When B20 RuGe [P213] is calculated with QSGW with the vertex, the QP energy gap at the vertex-corrected QSGW level is 0.23 eV and the minimum vertical gap E_g,dir at the vertex-corrected QSGW level is 0.35 eV. In experiments on it, the band gap is 0.15 eV (B20 cubic, ceramic, electrical resistivity).
We ran QSGW with the vertex on AgZn2AlSe4 [I-42m] and found that its QP energy gap at the vertex-corrected QSGW level is 2.83 eV and its minimum vertical gap E_g,dir at the vertex-corrected QSGW level is 2.83 eV.
We ran QSGW with the vertex on Cd2SnSiP4 [I-4] and found that its QP energy gap at the vertex-corrected QSGW level is 1.98 eV and its minimum vertical gap E_g,dir at the vertex-corrected QSGW level is 1.98 eV.